Computed values

Ba₃InLa₃O₉ (space group R3) was studied in SCAN+rVV10 (remark: doubtful: it includes the strain energy of another functional's geometry), where its formation energy equals -3.1 eV per atom.
Within PBEsol, Mo₂NiRuSi₂ (space group F4̄3m) is found to have a net magnetic moment of 0.1 μB per atom.
Within r²SCAN+D3(BJ), C12H12S4 (space group P21/c) (at 2 GPa) is found to have a lowest optical phonon at the zone centre (negative if imaginary) of 27.10 cm⁻¹.
GeTa₃ (space group I4̄) (+1.5% equibiaxial strain in (001)) was studied in PBEsol, where its volume equals 17 Å³ per atom.
Within PET-OMat-S (machine-learned potential), GePt₃Sc (space group P4mm) is found to have an elastic constant C44 of 33.47 GPa, a Poisson's ratio (Hill average) of 0.318, a longitudinal speed of sound in a polycrystal of 3.890 km/s, a transverse speed of sound in a polycrystal of 2.010 km/s and an elastic Debye temperature of 252.5 K.
Within PBEsol, RhCo3Ni2Cu6 (space group I4/mmm) is found to have a density of states within about 0.4 eV of the Fermi level of 1.186 states/eV per atom, a spin polarisation near the Fermi level of -67.44 %, a shear modulus (Hill average) of 68.19 GPa, a Young's modulus (Hill average) of 183.6 GPa, an elastic constant C11 of 251.6 GPa and an elastic constant C12 of 180.8 GPa.
CeAuGe (space group P63mc) (-1.6% biaxial strain in the (11-20) plane) was studied in PET-OMat-S (machine-learned potential), where its energy relative to the unstrained cell equals 4.924 meV/atom and its mean in-plane stress, positive in tension equals -2.217 GPa.
ordered Ta₀.₇₅Nb₀.₂₅N (space group Imm2) (+1% equibiaxial strain in (010), other strain components zero) was studied in PBEsol, where its density of states within about 0.2 eV of the Fermi level equals 0.051 states/eV per atom, its energy relative to the unstrained cell equals 5.485 meV/atom and its mean in-plane stress, positive in tension equals 8.327 GPa.
Within HSE06, Ni₆SnSr₂ (space group C2/m) (uniaxially strained by -1% along [100]) is found to have a volume of 17 Å³ per atom.
Within PET-MAD-S 1.6+D3(BJ) (machine-learned potential), ordered Cs₀.₄Na₀.₆Br (space group C2/m) is found to have a formation energy of -2.0 eV per atom.
Within PBEsol, Hf₂O₆SnSr (space group R3) is found to have an elastic constant C13 of 55.81 GPa, an elastic constant C33 of 64.63 GPa, an elastic constant C44 of 34.51 GPa, a Poisson's ratio (Hill average) of 0.307, a longitudinal speed of sound in a polycrystal of 4.232 km/s and a transverse speed of sound in a polycrystal of 2.233 km/s.
Au₃In₂NiSn₃ (space group P3m1) was studied in vdW-DF-C09, where its formation energy equals 0.0 eV per atom.
Cu2MnGeS4 (space group I-42m) (+2% biaxial strain in the (001) plane) was studied in PBEsol+DMFT, where its largest lasting moment of a d shell in the paramagnet equals 4.775 μB and its largest instantaneous moment of a d shell equals 4.799 μB.
Within PET-MAD-S 1.6 (machine-learned potential), chalcopyrite cadmium germanium arsenide is found to have a bulk modulus of 61 GPa. Experiment gives it a bulk modulus of 69.9 GPa (from the measured elastic constants of Hailing et al. 1982).
Within rev-vdW-DF2, SiSe2 (space group I-42d) is found to have an elastic constant C33 of 42.88 GPa, an elastic constant C44 of 31.60 GPa, a Poisson's ratio (Hill average) of 0.235, a longitudinal speed of sound in a polycrystal of 3.434 km/s, a transverse speed of sound in a polycrystal of 2.022 km/s and an elastic Debye temperature of 226.5 K.
Within HSE06+D3, C₂₂Cl₁₄ (space group C2/m) (remark: doubtful: it relaxed to a cell whose proportions differ from the given one's by over 8%) is found to have a calculated band gap of 2.6 eV.
Pd₂S₃ (space group R3̄) was studied in PBEsol, where its formation energy equals -0.3 eV per atom.
Within HSE06, PdPtSi₂ (space group P4mm) (uniaxially strained by +0.5% along [100]) is found to have a density of states within about 0.2 eV of the Fermi level of 0.131 states/eV per atom, an energy relative to the unstrained cell of 0.022 meV/atom and a uniaxial stress, positive in tension of 0.215 GPa.
B₂V₃ (space group P4/mbm) (+1.6% equibiaxial strain in (001)) was studied in vdW-DF-cx, where its density of states within about 0.2 eV of the Fermi level equals 0.403 states/eV per atom.
ordered MgS₀.₁₂₅Se₀.₈₇₅ (space group P3m1) was studied in vdW-DF-C09, where its hole mass (harmonic mean over directions) equals 0.722 m_e.
Within HSE12s, CaCu₂S₂ (space group P3̄m1) is found to have a mean electron effective mass of 0.23 electron masses.
Ir₂Ta (space group Fd3̄m) was studied in r2SCAN, where its formation energy equals -0.2 eV per atom.
Within PBEsol, YbPt (space group Pm-3m) (+1.2% biaxial strain in the (111) plane) is found to have a volume of 19 Å³ per atom. In the lab, unstrained YbPt (Pnma) shows a volume of 20.63 Å³/atom (diffraction).
Within MACE-MPA-0 (machine-learned potential), Hf₂IrSi₂ (space group C2/m) (external pressure of 8 GPa) is found to have a volume of 16 Å³ per atom.